orthorhombic Mn5 Rh1 Ti6 (Immm) by r²SCAN => rhodium site moment 0.09 Bohr magnetons
triclinic C$_{18}$H$_{12}$AuS$_{12}$ (P-1) by r2SCAN+rVV10 => gold site moment 0.10 Bohr magnetons
trigonal Cs1 F6 K1 Pu1 (P-31c) by r2SCAN+U => plutonium site moment 3.51 Bohr magnetons
CaCu5-type GdFe5 (P6/mmm) by r²SCAN => gadolinium site moment -7.41 Bohr magnetons
tetragonal Au1 Fe1 Pd2 (P4/mmm) by r²SCAN => iron site moment 3.43 Bohr magnetons, palladium site moment 0.28 Bohr magnetons
monoclinic Ga1 La2 Mn1 O6 (P2$_{1}$/c) by r2SCAN+U => manganese site moment 3.33 Bohr magnetons
monoclinic Fe1 Ni5 Rh4 (C2/m) by r²SCAN => iron site moment 3.26 Bohr magnetons
monoclinic Mn1 P1 Se4 (C2/m) by r2SCAN+rVV10 => manganese site moment 2.89 Bohr magnetons, phosphorus site moment -0.04 Bohr magnetons
cubic Fe3 Ga1 (Pm-3n) by r²SCAN => iron site moment 2.70 Bohr magnetons, gallium site moment -0.16 Bohr magnetons [experimental value: Fe3 Ga1 (Fm-3m): ordered moment 2.5 μB (for Fe)]
Ba2PbOsO6 (P-1) by r²SCAN => osmium site moment 0.90 Bohr magnetons
trigonal Cl6 K1 La1 Pu1 (P-31c) by r2SCAN+U => lanthanum site moment 0.06 Bohr magnetons, plutonium site moment 5.43 Bohr magnetons
rhombohedral In2 La2 Ni15 (R-3m) by r²SCAN => lanthanum site moment -0.07 Bohr magnetons
Tl2Cu2US4 (C2/m) by r²SCAN => uranium site moment 1.93 Bohr magnetons
orthorhombic americium dibromide (AmBr$_{2}$) (Pnma) by r2SCAN+rVV10 => americium site moment 6.64 Bohr magnetons
tetragonal Co1 Ir4 Ru4 (I4/mmm) by r²SCAN => cobalt site moment 1.62 Bohr magnetons, ruthenium site moment -0.03 Bohr magnetons, iridium site moment -0.08 Bohr magnetons
NaZr2F8 (C2/m) by r²SCAN => zirconium site moment 0.24 Bohr magnetons
tetragonal Ba1 F11 Pd2 (I4/mcm) by r²SCAN => palladium site moment 0.18 Bohr magnetons
NaCu2U2S6 (P-1) by r²SCAN => copper site moment -0.06 Bohr magnetons, uranium site moment 1.60 Bohr magnetons
rhombohedral niobium ditelluride (NbTe$_{2}$) (R3m) by r2SCAN+rVV10 => niobium site moment 0.61 Bohr magnetons
rhombohedral K4 N8 Np1 Pa3 (R-3m) by r²SCAN => neptunium site moment 1.95 Bohr magnetons
orthorhombic Cd1 O7 Sb1 Ti1 Yb1 (Imma) by r²SCAN => ytterbium site moment 0.90 Bohr magnetons
tetragonal C2 Cr1 La2 (P4$_{2}$/mnm) by r²SCAN => chromium site moment 1.10 Bohr magnetons
trigonal Cl6 Na1 Pu1 Sn1 (P-31c) by r2SCAN+U => plutonium site moment 4.72 Bohr magnetons
Ca2LaRhO6 (P21/c) by r²SCAN => rhodium site moment 0.97 Bohr magnetons